MoSiC2 (P-4m2)
functional: SevenNet-l3i5 (machine-learned potential)
remark: doubtful: it relaxed to a cell whose proportions differ from the given one's by over 8%; without LO-TO splitting
highest phonon wavenumber at q = 0 (without LO–TO splitting): 833 cm^-1

Zn5PbSe3Te3 (P3m1, No. 156)
functional: WC
remark: doubtful: the gap is so narrow that the bands may be crossed or inverted
calculated smallest valence-to-conduction band gap at the same k-point: 0.176 eV

Ba3ZrSn2O9 (barium zirconium tin oxide) (P4/mmm, No. 123), biaxially strained by +1.2% in the (001) plane
functional: GGA-PBEsol
hole effective mass m_h* harmonically averaged over directions: 1.329 m₀

InGaAl2O6 (indium gallium aluminum oxide) (R3, No. 146), +1.6% axial strain along [0001] at fixed cross-section
functional: HSE06@PBE
calculated band gap E_g: 4.46 eV

Mo3ZrS8 (molybdenum zirconium sulfide) (P-6m2, No. 187)
functional: LDA
ΔE_f: -1.24 eV atom⁻¹

δ3-molybdenum mononitride, under uniaxial strain of +0.75% in the [0001] direction
functional: GGA-PBE
V/N: 10.2 Å³/atom
observed: unstrained MoN (P63mc): volume 10.01 Å³/atom (diffraction)

PbGe3 (lead germanide) (P3m1, No. 156)
functional: LDA
mean density of states in a window of roughly ±0.4 eV centred on E_F: 0.200 states/eV per atom

Cs2Li3MnO4 (cesium lithium manganese oxide) (Ibam, No. 72)
functional: PBE+U
length of lattice vector a: 5.209 angstrom
cell length b: 10.37 angstrom
lattice constant c: 11.61 angstrom

D023-ZrGa3 (I4/mmm)
functional: r²SCAN
V/N: 17.0 Å³/atom

magnesium arsenide (Pn-3m, No. 224), biaxially strained by +2.4% in the (001) plane
functional: r²SCAN
V/N: 24.2 Å³/atom
observed: unstrained Mg3As2 (Pn-3m): volume 22.70 Å³/atom (diffraction)

Sr2MgMn2F10 (strontium magnesium manganese fluoride) (C2/m, No. 12)
functional: r²SCAN
net spin moment: 0.00 μB per atom

CaMnAsBi (I4/mmm, No. 139), biaxially strained by +4.5% in the (001) plane
functional: GGA-PBEsol
calculated band gap E_g: 0.00 eV